Ba2CaSeO6 [Fm-3m]
functional: hybrid DFT (HSE06)
calculated E_gap: 4.26 eV

Ca3Al2Ge3O12 [Ia-3d]
functional: hybrid DFT (HSE06)
calculated E_gap: 5.68 eV
expt.: optical gap = 6.0 eV (garnet, approximate, absorption edge near 210 nm, diffuse reflectance)

ZrWO4 [I41/amd]
functional: hybrid DFT (HSE06)
calculated E_gap: 2.69 eV

Mg2Ge3O8 [C2/m]
functional: DFT (r2SCAN)
calculated E_gap: 4.16 eV

NaHgAsO4 [Cmcm]
functional: hybrid DFT (HSE06)
calculated E_gap: 2.95 eV

BeZnGe2As4 [I-4]
functional: DD-RSH-CAM with spin-orbit coupling
calculated E_gap: 1.22 eV

LiCaPaF8 [I-4]
functional: hybrid DFT (HSE06)
calculated E_gap: 6.50 eV

rocksaline MgMoN2
functional: evGW0
calculated E_gap: 1.34 eV

Cs3Te22 [I4/m]
functional: DFT (r2SCAN)
calculated E_gap: 0.00 eV

Sr2GdCu3O7 [Pmmm]
functional: hybrid DFT (HSE06)
calculated E_gap: 0.00 eV

Ag3SbTe3 [Pnma]
functional: hybrid DFT (HSE06)
calculated E_gap: 1.35 eV

LaAs5O9 [Cm]
functional: G0W0 with spin-orbit coupling
calculated E_gap: 3.53 eV

corundum-type gallium oxide
functional: hybrid DFT (HSE06)
calculated E_gap: 4.62 eV
expt.: band gap = 5.1 eV (α, corundum)

AgInSiSe4 [I-4]
functional: hybrid DFT (HSE06)
calculated E_gap: 2.26 eV

Cu2MgSnTe4 [I-42m]
functional: hybrid DFT (HSE06)
calculated E_gap: 0.91 eV

HfPS [Immm]
functional: hybrid DFT (HSE06)
calculated E_gap: 0.00 eV

NaCaYCdF8 [I-4m2]
functional: hybrid DFT (HSE06)
calculated E_gap: 7.49 eV

Ca2CuZn2P3 [P63/mmc]
functional: hybrid DFT (HSE06)
calculated E_gap: 0.87 eV

layered perovskite strontium orthotitanate
functional: hybrid DFT (HSE06)
calculated E_gap: 3.52 eV
expt.: band gap = 3.52 eV (powder, 295 K, diffuse reflectance)

Ni9O10 [P-1]
functional: DFT (r2SCAN)
calculated E_gap: 0.18 eV

Sr3SbN [P63/mmc]
functional: DFT (r2SCAN)
calculated E_gap: 1.23 eV
expt.: Sr3SbN (Pm-3m): band gap = 1.15 eV (powder, diffuse reflectance)

La8Ge5Se [I-4]
functional: DFT (r2SCAN)
calculated E_gap: 0.00 eV

KH (potassium hydride) [Fm-3m]
functional: hybrid DFT (HSE06)
calculated E_gap: 4.50 eV

ScAsO3 [R3m]
functional: hybrid DFT (HSE06)
calculated E_gap: 5.66 eV